| compound | space group | case | measured | method | remark | result |
|---|---|---|---|---|---|---|
| In2GaP3 | Imm2 | -0.75% uniaxial strain along [100] | - | PBE+D3 | - | mean atomic volume 24.0 Å^3/atom |
| delta′-NNb | - | relaxed from P63/mmc polymorph 2 | - | SevenNet-l3i5 (machine-learned potential) | - | energy relative to the P63/mmc (form 1) phase -162.6 meV per atom |
| CdS4Se2Zn5 | P3m1, No. 156 | under uniaxial strain of +1.6% in the [1-100] direction | - | Stillinger-Weber (force field) | - | mean atomic volume 21.7 Å^3/atom |
| AsO8PPb3 | R3m, No. 160 | at p = 2 GPa | - | vdW-DF-C09 | doubtful | harmonic mean of the directional hole effective masses 1.605 m_e |
| lanthanum lutetium tantalum sulfide LaLuTa2S8 | Cm, No. 8 | using the LaScTa2S8 cell parameters | - | r²SCAN+rVV10 | - | electron band mass 0.45 m_e |
| lithium chromium sulfide LiCrS2 | P-3m1, No. 164 | - | volume 15.57 Å³/atom (diffraction) | GGA-PBEsol | - | mean atomic volume 15.3 Å^3/atom |
| SSeTi | R3m, No. 160 | - | - | PBE+D3(BJ) | - | density of states N(E) averaged over approximately E_F ± 0.2 eV 0.303 states/eV per atom; mean carrier speed at the Fermi energy 2.038 10⁵ m/s |
| ordered Ge0.25Si0.75O2 | P321, No. 150 | P321 ordering, 50% unlike pairs | - | WC | doubtful: it includes the strain energy of another functional's geometry | formation energy per atom -2.35 eV atom⁻¹ |
| zinc-blende GaSb | F-43m, No. 216 | - | bulk modulus 56.3 GPa (zincblende) | r2SCAN meta-GGA | - | B_0 52 GPa |
| Mo2Rh intermetallic | Fm-3m, No. 225 | - | - | GGA-PBE | - | mean atomic volume 17.9 Å^3/atom |
| bismuth sulfide Bi2S3 | - | atomically thin sheet | - | rSCAN | - | E_vac − E_VBM 6.70 eV |
| Rb2PbSnI6 | P4/mmm | - | - | GGA-PBE | - | harmonic mean of the directional hole effective masses 0.092 m_e |